* Tl2Ga2S3Te (P3m1): rVV10 calculated lowest direct band-gap energy E_dir 0.279 eV
* V2RuNiSn2 (I-42d), using the Ta2RuNiSn2 cell parameters: hybrid DFT (HSE06) calculated lowest direct band-gap energy E_dir 0.827 eV
* MgZn5O6 (P-3m1), under uniaxial strain of +1% in the [0001] direction: B3LYP calculated lowest direct band-gap energy E_dir 3.481 eV
* Li2PbGeS4 (I-42m), +1.2% uniaxial strain along [001]: HLE16 calculated lowest direct band-gap energy E_dir 3.052 eV
* ScAlN2 (P4/mmm), at 4 GPa: LMBJ calculated lowest direct band-gap energy E_dir 1.690 eV
* CsRbH2Cl4 (I422): DD-RSH-CAM+SOC calculated lowest direct band-gap energy E_dir 8.956 eV
* Hg2Br3I (Cm), at 2 GPa: DFT (LDA) (remark: doubtful) calculated lowest direct band-gap energy E_dir 0.793 eV
* BeHg2Zn2Se5 (I-4m2), +1.2% uniaxial strain along [100]: hybrid DFT (HSE06) calculated lowest direct band-gap energy E_dir 1.316 eV, E(ε) − E(0) 0.729 meV/atom, σ (uniaxial, tension positive) 0.805 GPa
* As4Se3Te3 (Cm): PBEsol+D3(BJ) calculated lowest direct band-gap energy E_dir 0.389 eV
* InGaBi2S2 (Cm), shear strain of +1.12% between the [001] and [010] directions: r2SCAN+D4 calculated lowest direct band-gap energy E_dir 0.652 eV
* Sr2H4SeS3 (Cm), under uniaxial strain of -3% in the [001] direction: HSE06+D3(BJ) calculated lowest direct band-gap energy E_dir 4.402 eV, E(ε) − E(0) 1.164 meV/atom, σ (uniaxial, tension positive) -0.523 GPa
* chalcopyrite ZnGeSb2, (001) in-plane biaxial strain of +1.5%: hybrid DFT (HSE06) calculated lowest direct band-gap energy E_dir 0.310 eV, E(ε) − E(0) 3.518 meV/atom, mean in-plane normal stress in the tension-positive convention 1.437 GPa
* Te4Sb3AsCl4 (Cm), -3% biaxial strain in the (001) plane: DD-RSH-CAM calculated lowest direct band-gap energy E_dir 1.381 eV
* vacancy-ordered double perovskite Cs2TiBr6: DFT (LDA) calculated lowest direct band-gap energy E_dir 1.464 eV
* In2AlP3 (P63mc): HSEsol calculated lowest direct band-gap energy E_dir 1.949 eV
* Ga4SnSb2Te (I-42m), at 2 GPa: Hartree-Fock calculated lowest direct band-gap energy E_dir 6.111 eV
* In2Al3As3P2 (Imm2), at 2 GPa: r2SCANh calculated lowest direct band-gap energy E_dir 2.099 eV
* MgSO4 (Pmn21), using the CdSO4 cell parameters: DFT (LDA) calculated lowest direct band-gap energy E_dir 5.311 eV
* beta-cristobalite SiO2 (I-42d), under uniaxial strain of +1% in the [100] direction: DFT (r2SCAN) calculated lowest direct band-gap energy E_dir 6.478 eV [experiment: unstrained SiO2 (P42/mnm): optical gap = 8.75 eV (single crystal, 290 K, optical absorption threshold)]
* InVO4 (Pnc2): DD-PBE0 calculated lowest direct band-gap energy E_dir 3.981 eV
* CsLiMgO2 (C2/m): GW (G0W0 from HSE06) calculated lowest direct band-gap energy E_dir 5.941 eV
* Cd5S3Se2 (I-4m2), under uniaxial strain of +2% in the [001] direction, other dimensions fixed: hybrid DFT (HSE06) calculated lowest direct band-gap energy E_dir 1.665 eV, E(ε) − E(0) 2.270 meV/atom, σ (uniaxial, tension positive) 1.347 GPa
* RbKGaF5 (Pmmm): hybrid DFT (HSE06) calculated lowest direct band-gap energy E_dir 8.012 eV
* KSnS3 (P-1), (001) plane strained biaxially by -4.5%, remaining dimensions unchanged: r2SCAN+D3(BJ)-ATM calculated lowest direct band-gap energy E_dir 1.948 eV